Computed values

B3LYP predicts that spessartine (Al2Mn3Si3O12) has a lattice parameter along the a axis of 11.699 Å. As measured, it has a = 11.62 Å (spessartine). QSGW gives minium (Pb3O4) (using the r²SCAN-relaxed structure) a calculated band-gap energy of 3.22 eV. Experiment gives Pb3O4 (P42/mbc) a band gap of 2.14 eV (red lead). vdW-DF3-opt2 gives tarapacaite (CrK2O4) (remark: without LO-TO splitting) a highest optical phonon frequency at Γ of 952 1/cm. LDA predicts that tetragonal TiAg2Cs2S4 (No. 132) has an E_f of -1.08 eV atom⁻¹. PET-MAD (a learned potential that was trained on r2SCAN), at its own relaxed structure and not DFT's predicts that cotunnite-type SrH2 has an E_f of -0.67 eV atom⁻¹. When it is measured, the formation enthalpy is -42.3 kcal/mol, or -0.611 eV/atom (distorted PbCl2 type). HSE06 gives tetragonal Al14Ca12O33 (No. 82) (remark: the highest of several in any direction) a zone-center LO phonon frequency of 935 1/cm. PBE predicts that wurtzite-derived ZnSiN2 has an E_f of -0.76 eV atom⁻¹. optB86b-vdW predicts that L12 Rh3Th has a magnetization M of 0.00 μ_B/atom. r2SCAN+rVV10 gives α-GaAgO2 (No. 166) an E_f of -1.47 eV atom⁻¹. r²SCAN gives C15 Cr2Nb (No. 227) a C33 of 312 GPa, a C44 of 74.4 GPa and a C66 of 74.4 GPa. r²SCAN gives hcp Co (No. 194) a m_spin(Co) of 1.88 μ_B. In experiments on it, the ordered moment is 1.71 μB (powder, for Co). SCAN gives ScPd (Pm-3m) an E_f of -1.00 eV atom⁻¹. In the lab, it shows a formation enthalpy of -178.6 kJ/mol (powder, direct synthesis calorimetry). vdW-DF2 gives zabuyelite (Li2CO3) (C2/c) a cell volume per atom of 10.1 Å3/atom. When it is measured, the volume is 9.74 Å³/atom (diffraction). HSE06 gives rock-salt RbBr (No. 225) (remark: without LO-TO splitting) a highest optical phonon frequency at Γ of 80 1/cm. When RbBr (Fm-3m) is measured, the highest zone-centre phonon is 88 cm⁻¹ (film, far-infrared transmission). BLYP gives nickelphosphide (Ni3P) a C33 of 209 GPa, a C44 of 45.5 GPa and a C66 of 46.1 GPa. r2SCAN+D3 gives BaFe2Se3 (Pnma) a m_spin(Fe) of 3.18 μ_B. Experimentally, it has an ordered moment of 2.8 μB (orthorhombic Pnma, powder, for Fe, neutron scattering). PBE0 gives Os (P63/mmc) an isotropic shear modulus of 311 GPa, an isotropic Young's modulus of 762 GPa, an isotropic transverse contraction ratio of 0.224, a C11 of 854 GPa, a C12 of 243 GPa and a C13 of 250 GPa. Experiment gives it a shear modulus of 275.2 GPa (single crystal, Hill average of measured single-crystal constants), a Young's modulus of 675.2 GPa (single crystal, Hill average of measured single-crystal constants), a Poisson's ratio of 0.25 (hcp, 298 K, annealed), a C11 of 749.5 GPa (single crystal, 300 K), a C12 of 229.9 GPa (single crystal, 300 K) and a C13 of 217.8 GPa (single crystal, 300 K). G0W0 from r2SCAN gives Cs2Hg3I8 (Cm) (on the r2SCAN+rVV10 structure) a calculated band-gap energy of 3.36 eV. optB86b-vdW gives marcasite-type RuP2 (Pnnm) a lattice parameter along the a axis of 5.133 Å, a b-axis length of 5.909 Å and a c of 2.889 Å. As measured, it has a = 5.117, b = 5.891, c = 2.871 Å (diffraction, on the paper's own axes). PBE0 gives β-GaLiO2 an isotropic shear modulus of 52.0 GPa, an isotropic Young's modulus of 132 GPa, an isotropic transverse contraction ratio of 0.267, a C11 of 183 GPa, a C12 of 70.7 GPa and a C13 of 54.2 GPa. HSE06+D3 predicts that orthorhombic GeS (remark: D3 may have made this false) has a cell volume per atom of 21.2 Å3/atom. Measurements on GeS (Pnma) find a volume of 20.48 Å³/atom (diffraction). r²SCAN predicts that zinc-blende BP (No. 216) has a longitudinal sound velocity of 11.6 km/s, a transverse sound velocity v_t of 7.65 km/s and a Debye temperature (Θ_D) of 1096 K. Experiment gives it a Debye temperature of 1025 K (zincblende). G0W0 from HSE06 gives tetragonal YLiF4 (No. 88) (using the r²SCAN-relaxed structure) a calculated minimum direct energy gap of 13.11 eV. In the lab, it shows a band gap of 10.0 eV (scheelite). LAK predicts that beta-SeCl4 has a calculated minimum direct energy gap of 3.17 eV. r2SCANh gives cubic UN (No. 225) a m_spin(U) of 1.75 μ_B. As measured, it has an ordered moment of 0.75 μB (rocksalt, for U, neutron diffraction). HSE06+D3 predicts that EuTiO3 (Pm-3m) (remark: in its own antiferromagnetic order) has a magnetization M of 0.00 μ_B/atom. In experiments on EuTiO3 (I4/mcm), the saturation moment per atom is 1.386 μB (powder, in a saturating field, 1.3 K, saturation magnetisation above 1.4 T). r2SCAN+rVV10 predicts that schreibersite (Fe3P) has a cohesive energy of 4.86 eV atom⁻¹. r2SCAN+rVV10 predicts that L12 PdCu3 (Pm-3m) has a lattice parameter along the a axis of 3.657 Å. Experiment gives it a = 3.722 Å (L1_2). QSGW predicts that olivine Cd2GeO4 (using the r²SCAN-relaxed structure) has a calculated minimum direct energy gap of 4.71 eV. r²SCAN predicts that Rb2CuVS4 (Fddd) has a lattice parameter along the a axis of 5.425 Å, a b-axis length of 13.437 Å and a c of 23.604 Å. In the lab, it shows a = 5.448, b = 13.31, c = 23.431 Å (293 K, diffraction, on the paper's own axes). LAK predicts that cubic Pb (No. 225) has a longitudinal sound velocity of 2.13 km/s, a transverse sound velocity v_t of 0.972 km/s and a Debye temperature (Θ_D) of 98.3 K. As measured, Pb (Fm-3m) has a longitudinal speed of sound of 2160 m/s (rolled), a transverse speed of sound of 0.69 km/s (298 K) and a Debye temperature of 88 K (fcc, 298 K). RPBE gives hexagonal Ni2P (No. 189) a m_spin(Ni) of 0.00 μ_B.